Calculated properties

DFT (PBEsol) predicts that intermetallic NbMo₃ in No. 10 has a volume of 16 Å^3/atom. Measurements on unstrained NiO (Fm-3m) find a volume of 9.08 Å³/atom (diffraction). rigid-ion Morse (force field) predicts that the nickel oxide NiO in No. 225 (+1.6% biaxial strain in the (110) plane) (remark: not the ground state) has a volume of 9 Å^3/atom. DFT (PBEsol) predicts that Ga₆P₂AsSb₃ in No. 156 has a volume of 25 Å^3/atom. DFT (PBEsol) predicts that Al₂PSb in No. 160 (at 8 GPa) has a volume of 22 Å^3/atom.